Simulation summary

Q: What does MS2 give for the (110) surface of zinc-blende ZnS [F-43m] (9.6 Å film)?
A: The CBM depth below vacuum is 3.6 eV.
In the lab, it shows an electron affinity of 3.8 eV ((110) face, photoemission ionisation energy minus band gap).

Q: What does SCAN give for the (11-20) facet of Na2PtC2 [P-3m1, trigonal] (d_slab = 6.8 Å)?
A: The CBM depth below vacuum is 3.7 eV.

Q: What does PBEsol give for the (010) facet of Li3AuS2 [Ibam, orthorhombic] (d_slab = 16.9 Å)?
A: The CBM depth below vacuum is 2.1 eV.

Task: estimate the PBE0@PBE result for the (010) facet of SiGe2N4 [P2_1/m, monoclinic] (d_slab = 6.0 Å).
Answer: CBM depth below vacuum 4.1 eV

Q: What does PBE give for a sheet of GaSe?
A: The CBM depth below vacuum is 4.0 eV.

Q: What does r²SCAN+D3(BJ)-ATM give for the (11-20) facet of InGaS3 [R3c, rhombohedral] (d_slab = 12.7 Å)?
A: The CBM depth below vacuum is 5.1 eV.

Q: What does PBE give for the (001) facet of monoclinic Ag2CO3 (d_slab = 4.9 Å)?
A: The CBM depth below vacuum is 4.3 eV.

Task: estimate the PBEsol result for the (110) facet of ordered Ge0.5Si0.5O2 [C222_1, orthorhombic] (d_slab = 5.0 Å).
Answer: CBM depth below vacuum 4.2 eV

Q: What does PBEsol give for the (010) surface of Ge2N2O [Cc] (5.4 Å film)?
A: The CBM depth below vacuum is 4.3 eV.

Task: estimate the RPBE result for the (111) facet of Tl2SnCl6 [Fm-3m, cubic] (d_slab = 17.8 Å).
Answer: CBM depth below vacuum 4.6 eV

Q: What does revPBE+D3(BJ) give for the (110) facet of orthorhombic tridymite (SiO2) [C222_1, orthorhombic] (d_slab = 4.4 Å)?
A: The CBM depth below vacuum is 2.8 eV.
As measured, SiO2 (amorphous) has an electron affinity of 0.9 eV (300 K, approximate).

Task: estimate the vdW-DF-cx result for the (110) facet of Li4BaP2 [I4_1/amd, tetragonal] (d_slab = 8.2 Å).
Answer: CBM depth below vacuum 2.6 eV

Task: estimate the HSE06 result for the (11-20) facet of ordered Mg0.5Cd0.25Zn0.25O [R3m, rhombohedral] (d_slab = 6.2 Å).
Answer: CBM depth below vacuum 3.7 eV

Task: estimate the LDA result for the (010) surface of Ge5STe4 [Cm] (4.1 Å film).
Answer: CBM depth below vacuum 4.2 eV

Q: What does PBEsol give for the (100) facet of ZrSe2 [P2_1/c, monoclinic] (d_slab = 6.4 Å)?
A: The CBM depth below vacuum is 5.1 eV.
Experimentally, ZrSe2 (P-3m1) has an electron affinity of 5.02 eV ((001) face, photoemission threshold minus known band gap).

Q: What does PBE give for the (11-20) facet of ordered Mg0.5Zn0.5O [P3m1, trigonal] (d_slab = 4.9 Å)?
A: The CBM depth below vacuum is 3.5 eV.

Task: estimate the PW91 result for the (11-20) facet of ordered In0.5Ga0.5N [R3m, rhombohedral] (d_slab = 6.8 Å).
Answer: CBM depth below vacuum 4.4 eV

Q: What does PBE give for the (110) facet of 3C-SiC [F-43m, cubic] (H-terminated 7.7 Å slab)?
A: The CBM depth below vacuum is 3.1 eV.

Task: estimate the r2SCAN result for the (10-10) facet of Mg3Zn2CdO6 [P31m, trigonal] (d_slab = 5.0 Å).
Answer: CBM depth below vacuum 3.6 eV

Q: What does HSE03 give for the (100) facet of Sr2ZrSnO6 [P4/mbm, tetragonal] (d_slab = 11.6 Å)?
A: The CBM depth below vacuum is 3.3 eV.

Task: estimate the optB86b-vdW result for the (110) surface of zinc-blende SiGe [F-43m] (15.9 Å film, hydrogen-capped).
Answer: CBM depth below vacuum 3.7 eV

Q: What does LDA give for the (001) facet of TiO2(B) (d_slab = 12.5 Å)?
A: The CBM depth below vacuum is 4.8 eV.
Experiment gives TiO2 (rutile, P42/mnm) an electron affinity of 4 eV (single crystal, vacuum-reduced n-type, derived using Au work function 4.9 eV, Au Schottky barrier height).

Task: estimate the WC result for the (100) facet of La4Y2O9 [C2/m, monoclinic] (d_slab = 13.5 Å).
Answer: CBM depth below vacuum 1.4 eV

Task: estimate the r2SCAN result for the (001) facet of tetragonal LiInO2 (d_slab = 9.3 Å).
Answer: CBM depth below vacuum 3.7 eV

Q: What does HSE06 give for a neutral gallium vacancy defect in a sheet of GaS (cell size N_atoms = 36) (remark: doubtful)?
A: The CBM depth below vacuum is 6.4 eV.

Task: estimate the HSE06 result for the (11-20) facet of Na3ClI2 [P-3m1, trigonal] (d_slab = 6.6 Å).
Answer: CBM depth below vacuum 2.2 eV

Task: estimate the PBE result for the (010) facet of TaNbO5 [P2_1/m, monoclinic] (d_slab = 5.7 Å).
Answer: CBM depth below vacuum 3.8 eV

Task: estimate the PBEsol result for the (0001) facet of SnO2 [P3_121, trigonal] (d_slab = 10.4 Å).
Answer: CBM depth below vacuum 5.6 eV
Measurements on SnO2 (P42/mnm) find an electron affinity of 4.9 eV.

Task: estimate the PBEsol result for the (11-20) facet of ordered Hg0.5Zn0.5O [P3m1, trigonal] (d_slab = 10.0 Å).
Answer: CBM depth below vacuum 5.5 eV

Task: estimate the PBE+D3(BJ) result for a sheet of 4H-PbI2 [P63mc] (2 layers).
Answer: CBM depth below vacuum 3.8 eV

Q: What does HSE06@PBE give for a nanosheet of Hf2ZrS6?
A: The CBM depth below vacuum is 4.7 eV.

Task: estimate the HSE06 result for the (11-20) facet of ScAlSb2 [R3m, rhombohedral] (d_slab = 4.5 Å) (remark: doubtful: the cells may differ in a second way, such as a distortion that only some of them made, so their differences needn't come from the stated change).
Answer: CBM depth below vacuum 3.7 eV